[DFT (PBEsol)] ScHf2Fe9 (R-3m), +3% biaxial strain in the (0001) plane: volume = 13.4 Å³ per atom
[DFT (r2SCAN)] Fe2Co2Sn (R-3m): volume = 13.1 Å³ per atom
[PET-OMAD-S (machine-learned potential)] W3Si5C8 (P3m1): volume = 11.2 Å³ per atom
[DFT (PBEsol)] Ga3AlN3P (Ima2): volume = 13.2 Å³ per atom
[DFT (PBEsol)] LaSc3O6 (R-3): volume = 13.8 Å³ per atom
[rMS-RPBEl] CuAu-ordered CuInS2, -0.8% (001) biaxial strain: volume = 21.6 Å³ per atom [observed: unstrained CuInS2 (I-42d): volume = 21.22 Å³/atom (diffraction)]
[DFT (r2SCAN)] LiNa2AgO2 (I4/mmm): volume = 14.5 Å³ per atom
[DFT (PBEsol)] CoIn8 (P-62m): volume = 22.8 Å³ per atom
[PET-OMat-S (machine-learned potential)] RuAl2 (I4/mmm), -0.75% (100) biaxial strain: volume = 13.9 Å³ per atom
[MEAM (force field)] rocksalt NbC (Fm-3m), +1.6% (110) biaxial strain: volume = 12.1 Å³ per atom [observed: unstrained NbC (Fm-3m): volume = 11.16 Å³/atom (diffraction)]
[BEEF-vdW] Mo3Fe (Pm-3n): volume = 14.9 Å³ per atom
[PET-MAD-S 1.6 (machine-learned potential)] AuCu2GeTe4 (I-42m): volume = 27.5 Å³ per atom
[revTPSS] Ni2Cu (P-3m1), +1.5% (0001) biaxial strain: volume = 10.8 Å³ per atom
[MACE-MPA-0 (machine-learned potential)] Ge7Si6C3 (R3m): volume = 17.9 Å³ per atom
[DFT (r2SCAN)] Cr2Ta2C3 (C2/m): volume = 10.8 Å³ per atom
[DFT-LDA] CCl3F3Si (C2/m): volume = 18.4 Å³ per atom [observed: volume = 21.24 Å³/atom (diffraction)]